When CaCu₂Ge₂Na in #164 is calculated with r2SCAN meta-GGA, the calculated electronic band gap is 0.00 eV.

When 2H-CdI2 in P-3m1 is calculated with PBE0, the electronic band gap at the PBE0 level is 3.96 eV. Experiment gives CdI2 (P-3m1) a band gap of 3.48 eV (an indirect gap, at 77 K, by optical absorption, on a single crystal).

We ran r2SCAN meta-GGA on PrCu2In in Fm-3m and found that its crystallographic density D_x is 8.16 g/cm³, its decomposition energy ΔE_d (compound minus competing phases) is 47 meV atom⁻¹ and its electronic DOS g(E_F) is 0.32 per eV per atom.

When CNb₂Sb in #194 (wavelength: 633, thickness: 10) is calculated with r2SCAN meta-GGA, the chroma is 5, the flat-surface solar absorptance is 40 %, the luminous transmittance in daylight (10 nm film) is 22 %, the width of the spectral range with hyperbolic behavior is 0.00 eV and the difference in %R between polarizations (λ = 633 nm) is 15 points.

We ran DFT (PBEsol) on TlAgHfTe3 in P21/m (remark: without LO-TO splitting) and found that its ω_max(Γ) is 173 cm-1.

We ran r²SCAN+rVV10 on scheelite-type NaO₄Re and found that its net magnetic moment μ is 0.00 μ_B/atom.

When SrCuAs in P63/mmc is calculated with r2SCAN meta-GGA, the r2SCAN ω_min over optical modes at Γ and cell-doubling modes is 49 cm-1.

When Pd2TiTe2 in P-4m2 is calculated with DFT (PBEsol), the total (electronic + ionic) dielectric constant is 24.3.